DFT results

PBE gives orthorhombic CuBF4 [No. 63] (remark: doubtful) a V/N of 14.3 A^3/atom.
LDA predicts that hexagonal MgSc7 [No. 187] (biaxially strained by -2.4% in the (0001) plane) has a unit cell dimension a of 6.255 angstrom, a unit-cell edge length c of 5.111 angstrom, a crystal density of 3.250 g cm⁻³, an average distance from each atom to its closest neighbor of 3.101 angstrom, a shortest Mg nearest-neighbour distance of 3.128 angstrom and a distance from Mg to its farthest first-shell neighbor of 3.137 angstrom.
MACE-MPA-0 (machine-learned potential) predicts that trigonal Sr2AsNbTe6 [No. 164] has a formation energy per atom of -0.64 eV atom⁻¹.
PET-OMat-S (machine-learned potential) predicts that galena (PbS) (biaxially strained by +0.5% in the (001) plane) has a V/N of 27.3 A^3/atom. As measured, unstrained PbS (Fm-3m) has a volume of 25.98 Å³/atom (200 K, diffraction).